Sr₃LaAgMn₂O₉ (P321)
functional: r2SCAN
density: 6.00 g/cm³
energy above competing phases: 31 meV/atom
cohesive energy: 5.37 eV/atom

Pd₅As₂Se₈ (C2/c)
functional: r2SCAN+rVV10
density: 6.75 g/cm³
energy above competing phases: 32 meV/atom
cohesive energy: 3.65 eV/atom

Hf₂GeO₆ (P4₂/mnm)
functional: HSE06
electronic permittivity: 4.07
lowest optical vibration at Γ: 67 cm⁻¹
highest vibration at Γ, with the longitudinal shift: 814 cm⁻¹

BaGe₂B₆(112̄0) surface (R3m)
functional: r2SCAN
surface energy: 1.75 J/m²

Co₃SnGe₂ (P6̄2m)
functional: Ziman's formula (on r2SCAN's electron-phonon coupling, with PBEsol's spin-orbit correction)
rise of the phonon-limited resistivity with temperature at 300 K in r2SCAN, with any correction for spin-orbit coupling: 0.369 % per K

SnBiAsTe (R3m)
functional: r2SCAN
net magnetic moment: 0.00 μB per atom

Ca3H3Cl (P4/nmm), start: r²SCAN
functional: G0W0@r2SCAN
lifetime of electrons at 2 eV by G0W0: 3.3 fs
inelastic mean free path of electrons at 2 eV by G0W0: 0.7 nm
lifetime of holes at 2 eV by G0W0: 0.7 fs
inelastic mean free path of holes at 2 eV by G0W0: 0.2 nm
inelastic mean free path of electrons at 5 eV by G0W0: 0.2 nm

AcMg₂Si₂ (P4/mmm)
functional: r2SCAN
density: 4.80 g/cm³
cohesive energy: 3.74 eV/atom
states at Fermi level: 0.296 per eV per atom

FePd9O10 (P2/m)
functional: r2SCAN+U
remark: the magnetic order is undecided
net magnetic moment: 0.20 μB per atom

Y₄Co₃Ga₁₆(103) surface (P4/mmm), no spin
functional: r2SCAN
surface energy: 1.32 J/m²

MgZnNI (Pbca), temperature: 300
functional: Boltzmann equation in PET-MAD, on a structure that the potential relaxed and DFT didn't
mean lattice thermal conductivity at 300 K by the Boltzmann equation in a learned potential: 0.68 W/(m K)
lattice thermal conductivity in its best direction at 300 K by the Boltzmann equation in a learned potential: 0.82 W/(m K)
lattice thermal conductivity in its worst direction at 300 K by the Boltzmann equation in a learned potential: 0.60 W/(m K)
ratio of the best direction's lattice thermal conductivity to the worst's at 300 K by the Boltzmann equation in a learned potential: 1.37
mean lattice thermal conductivity with one isotope of each element at 300 K by the Boltzmann equation in a learned potential: 0.69 W/(m K)
mean width of the phonons, as a share of their frequency, at 300 K by the Boltzmann equation in a learned potential: 7.05 %

PtHg₄ (Im3̄m)
functional: r2SCAN
root-mean-square Fermi velocity: 7.23 10⁵ m/s
plasma frequency along a: 3.33 eV
plasma frequency along b: 3.33 eV
plasma frequency along c: 3.33 eV

monoclinic palladium diselenide(111) surface
functional: r2SCAN
surface energy: 0.69 J/m²

Ag₂MgSnTe₄ (I4̄)
functional: HSE06
calculated band gap: 1.06 eV

SmS₂ (samarium disulfide) (Immm)
functional: r2SCAN
remark: 4f moments left out
net magnetic moment: 0.00 μB per atom

CsCuO (I4₁/acd)
functional: r2SCAN+U
volume: 25.3 Å³ per atom
experiment: CsCuO (Ama2): volume = 25.60 Å³/atom (diffraction)

RbHgZnF₆ (F4̄3m)
functional: r2SCAN
shear modulus: 27 GPa
Young's modulus: 72 GPa

Cs₄Cu₆O₅ (P6̄2c)
functional: r2SCAN+U
calculated least direct gap: 1.84 eV

SmHgW₂O₈ (P1̄)
functional: r2SCAN
shear modulus: 25 GPa
Young's modulus: 63 GPa

CdZnBr4 (I41cd), (110) surface
functional: r2SCAN+rVV10
remark: perhaps lowered by a distortion
surface energy: 0.29 J/m²

Mg₄Cu₄Sn₃Ge (P4̄3m)
functional: r2SCAN
net magnetic moment: 0.00 μB per atom

Cs₂CuVTe₃S (P1̄)
functional: HSE06
calculated band gap: 1.57 eV

Ti₃AlO (Pm3̄m)
functional: r2SCAN
volume: 13.8 Å³ per atom

half-Heusler TaIrGe(100) surface
functional: r2SCAN+rVV10
remark: may be polar
surface energy: 3.12 J/m²

Ba₃HfTi₂O₉ (P3̄m1)
functional: r2SCAN
formation energy: -3.48 eV per atom

Si₂TeSe₃ (C2)
functional: r2SCAN+rVV10
density: 4.22 g/cm³
energy above competing phases: 16 meV/atom
cohesive energy: 3.76 eV/atom

Cu₅Si₃(112̄1) surface (P6₃/mcm)
functional: r2SCAN
remark: perhaps lowered by a distortion
surface energy: 0.45 J/m²

half-Heusler LuNiBi(100) surface (F4̄3m), no spin
functional: r2SCAN
remark: may be polar
surface energy: 1.32 J/m²

LiMg₂Bi₂ (P3̄m1)
functional: r2SCAN+rVV10
spin polarisation of the current, negative for the minority spin: 0.00 %
root-mean-square Fermi velocity: 4.82 10⁵ m/s
lowest plasma frequency of any direction: 3.15 eV
resistivity times mean free path: 17.2 10⁻¹⁶ Ω m²
resistivity times mean free path, along the best axis: 11.0 10⁻¹⁶ Ω m²
resistivity times mean free path, along the worst axis: 24.0 10⁻¹⁶ Ω m²

Mg3CdZn4Si6As12S2 (Pmm2)
functional: r2SCANh
net magnetic moment: 0.00 μB per atom

CaMg₃₀TiO₃₂ (P4/mmm)
functional: r2SCAN+U
largest atomic moment: 1.33 μB
magnetisation: 0.04 T
lead of parallel spins over the best other order: 1 meV per magnetic atom

Co2Al2GeO8 (C2/m)
functional: r2SCAN+U
formation energy: -2.16 eV per atom